Simulation summary

| formula | space group | case | functional | remark | result | measured |
|---|---|---|---|---|---|---|
| Ga₂ScYN₄ | #10 | - | DFT-LDA | - | calculated widest gap near the Fermi level 1.278 eV; calculated gap between filled and empty levels 1.278 eV | - |
| Ga3AlP4 | P3m1 | neutral Ga-on-P antisite (site 3 of 8), 48-atom cell | HSE | doubtful: the moment doesn't fit the electron count, so bands are partly filled on this k-mesh | calculated widest gap near the Fermi level 0.658 eV; calculated gap between filled and empty levels 0.000 eV; net spin moment of the cell 1 μB; largest spin moment on one atom 0.163 μB | - |
| BaB₂PbO₆ | #148 | Se_O, 1 in 24 | HSE | - | calculated widest gap near the Fermi level 2.743 eV; calculated gap between filled and empty levels 2.743 eV | - |
| K4CdCl6 | R-3c | - | r²SCAN+rVV10 | - | calculated widest gap near the Fermi level 4.744 eV; calculated gap between filled and empty levels 4.744 eV | - |
| SnGe2Te3 | P3m1 | neutral Ge vacancy (site 1 of 2), 24-atom cell | mBEEF | - | calculated widest gap near the Fermi level 0.374 eV; calculated gap between filled and empty levels 0.000 eV | - |
| Al₂Ga₄PAs₅ | #6 | Cuᵢ⁰, 24-atom cell | GGA-PBEsol | - | calculated widest gap near the Fermi level 0.749 eV; calculated gap between filled and empty levels 0.000 eV | - |
| SnSi₅Ge₆ | #3 | Sn_Ge⁰ (next to 4 Si), 24-atom cell | GFN1-xTB (tight binding) | - | calculated widest gap near the Fermi level 0.262 eV; calculated gap between filled and empty levels 0.262 eV | - |
| hexagonal InYO₃ | #185 | - | TASK | - | calculated widest gap near the Fermi level 3.554 eV; calculated gap between filled and empty levels 3.554 eV | band gap 3.8 eV (powder, diffuse reflectance edge) |
| Ga₇P₆As | #8 | Ge_P (site 4 of 6), 1 in 12 | HSE | - | calculated widest gap near the Fermi level 1.665 eV; calculated gap between filled and empty levels 0.000 eV | - |
| CsRbH2 | Cmmm | neutral Cs-on-Rb antisite, under +1.2% of biaxial strain in the (110) plane, 32-atom cell | PBEsol0 | - | calculated widest gap near the Fermi level 3.995 eV; calculated gap between filled and empty levels 3.995 eV | - |
| CuCNS | P63mc | - | r²SCAN+rVV10 | - | calculated widest gap near the Fermi level 2.071 eV; calculated gap between filled and empty levels 2.071 eV | band gap 3.6 eV |
| Al₅GaP₄As₂ | #156 | Ga_P⁰ (site 1 of 4), 36-atom cell | HISS | doubtful: the moment doesn't fit the electron count, so bands are partly filled on this k-mesh | calculated widest gap near the Fermi level 0.725 eV; calculated gap between filled and empty levels 0.000 eV; net spin moment of the cell 1 μB; largest spin moment on one atom 0.175 μB | - |
| Al₃Ga₂N₅ | #12 | - | HISS | - | calculated widest gap near the Fermi level 4.542 eV; calculated gap between filled and empty levels 4.542 eV | Al3Ga2N5 (alloy, P63mc): band gap 5.0 eV (film, 10 K, band-edge photoluminescence peak) |
| CrInScF₆ | #5 | Vac_F⁰ (site 3 of 3), 27-atom cell | optPBE-vdW | - | calculated widest gap near the Fermi level 1.059 eV; calculated gap between filled and empty levels 1.059 eV | - |
| VSbO₅ | #15 | - | GGA-PBEsol | - | calculated widest gap near the Fermi level 1.897 eV; calculated gap between filled and empty levels 1.897 eV | - |
| TiSiO₄ | #216 | - | PBE0 | - | calculated widest gap near the Fermi level 6.660 eV; calculated gap between filled and empty levels 6.660 eV | - |
| GaBiO₃ | #148 | N_O, 1 in 24 | HSE | doubtful: it relaxed to a cell whose proportions differ from the given one's by over 8% | calculated widest gap near the Fermi level 2.902 eV; calculated gap between filled and empty levels 2.902 eV; net spin moment of the cell 1 μB; largest spin moment on one atom 0.729 μB | - |
| zinc-blende AlP | #216 | Te_Al, 6.25% Te | r²SCAN | doubtful: the moment doesn't fit the electron count, so bands are partly filled on this k-mesh | calculated widest gap near the Fermi level 0.616 eV; calculated gap between filled and empty levels 0.000 eV | undoped AlP (sphalerite, F-43m): band gap 2.5 eV (298 K) |
| Bi₂O₂Se | #139 | Ge_O, 1 in 10 | r²SCAN | - | calculated widest gap near the Fermi level 0.287 eV; calculated gap between filled and empty levels 0.000 eV | - |
| Al₄GaNAs₄ | #8 | - | HSE | - | calculated widest gap near the Fermi level 1.257 eV; calculated gap between filled and empty levels 1.257 eV | - |
| BeRbCl₃ | #12 | - | HSE | - | calculated widest gap near the Fermi level 6.875 eV; calculated gap between filled and empty levels 6.875 eV | - |
| GaIn₃As₄ | #38 | Al_Ga, 1 in 4 | r²SCAN | - | calculated widest gap near the Fermi level 0.268 eV; calculated gap between filled and empty levels 0.268 eV | undoped GaIn3As4 (alloy, F-43m): band gap 0.57 eV (13 K, photoluminescence) |
| FeSeS | P21/c | neutral S interstitial, 24-atom cell | GW (G₀W₀@r²SCAN) | - | calculated widest gap near the Fermi level 0.890 eV; calculated gap between filled and empty levels 0.890 eV | - |
| Zn₅HgS₄Te₂ | #146 | Cl_S (site 1 of 2), 1 in 8 | HSE | doubtful | calculated widest gap near the Fermi level 0.662 eV | - |
| In5GaSe4S2 | P3m1 | P substituting for S (site 2 of 2), 1 in 6 | DD-r²SCANH | - | calculated widest gap near the Fermi level 0.589 eV; calculated gap between filled and empty levels 0.502 eV; net spin moment of the cell 1 μB; largest spin moment on one atom 0.378 μB | - |
| LiO₂ | #14 | - | HSE | - | calculated widest gap near the Fermi level 2.077 eV; calculated gap between filled and empty levels 2.077 eV | - |
| VGdO₄ | #141 | Si_O, 12.5% Si | HSE | doubtful | calculated widest gap near the Fermi level 1.632 eV | - |
| Ge3Si3N8 | R3 | In substituting for Ge, 1 in 6 | r²SCAN | - | calculated widest gap near the Fermi level 2.752 eV; calculated gap between filled and empty levels 0.173 eV | - |
| NiLaO₆At | #149 | - | LDA+U | - | calculated widest gap near the Fermi level 0.555 eV; calculated gap between filled and empty levels 0.351 eV | - |
| Al₄GaSc₃N₈ | #8 | Cuᵢ⁰, 32-atom cell | r²SCAN | - | calculated widest gap near the Fermi level 2.343 eV; calculated gap between filled and empty levels 0.000 eV | - |
| PdBaAsO₅ | #15 | Te_As, 1 in 4 | MN12-SX | - | calculated widest gap near the Fermi level 1.139 eV; calculated gap between filled and empty levels 0.000 eV | - |
| ZnCdTe₂ | #5 | - | HSE | - | calculated widest gap near the Fermi level 1.775 eV; calculated gap between filled and empty levels 1.775 eV | - |